{"formula": "TaGe3", "sg": "I4/mmm, tetragonal", "xc": "DFT (PBEsol)", "V/N [Å³ per atom]": 16.8}
{"formula": "Ag", "sg": "Fm-3m, cubic", "case": "shear strain of +3% between the [001] and [110] directions", "experiment": "unstrained Ag (Fm-3m): plasma energy 9.02 eV (Drude fit to optical data)", "xc": "DFT (r2SCAN)", "density of states N(E) averaged over approximately EF ± 0.2 eV [states/eV per atom]": 0.257, "average vF [10⁵ m/s]": 14.68, "direction-averaged Drude plasma frequency [eV]": 9.311, "orientationally averaged ρλ figure of merit [10⁻¹⁶ Ω m²]": 8.569, "shear stress σs [GPa]": 0.782}
{"formula": "sudburyite (PdSb)", "sg": "P63/mmc", "xc": "PET-OMAD-S (machine-learned potential)", "modulus of rigidity (Hill average) [GPa]": 28.88, "modulus of elasticity (Hill average) [GPa]": 79.78, "C11 [GPa]": 139.0, "C12 [GPa]": 102.2, "C13 [GPa]": 90.37, "C33 [GPa]": 164.9}
{"formula": "LaRh2B2C", "sg": "I4/mmm", "xc": "DFT (PBEsol)", "theoretical bandgap [eV]": 0.00}
{"formula": "Ba2N", "sg": "R-3m, rhombohedral", "xc": "WC", "density of states N(E) averaged over approximately EF ± 0.2 eV [states/eV per atom]": 0.592, "average vF [10⁵ m/s]": 3.055, "direction-averaged Drude plasma frequency [eV]": 2.311, "in-plane Drude plasma frequency [eV]": 2.776, "c-axis Drude plasma frequency [eV]": 0.781, "orientationally averaged ρλ figure of merit [10⁻¹⁶ Ω m²]": 30.23}
{"formula": "CaSi2", "sg": "I4/mmm", "experiment": "CaSi2 (P-3m1): volume 22.25 Å³/atom (diffraction)", "xc": "optB88-vdW", "V/N [Å³ per atom]": 24.1}
{"formula": "CaZn2As2", "sg": "P-3m1, trigonal", "experiment": "volume 21.03 Å³/atom (diffraction)", "xc": "DFT (PBE)", "V/N [Å³ per atom]": 21.4}
{"formula": "ScAuGe", "sg": "P6_3mc, hexagonal", "case": "under an applied pressure of 2.5 GPa", "experiment": "ScAuGe (P63mc) at ambient pressure: volume 18.34 Å³/atom (diffraction)", "xc": "DFT (PBEsol)", "V/N [Å³ per atom]": 17.8}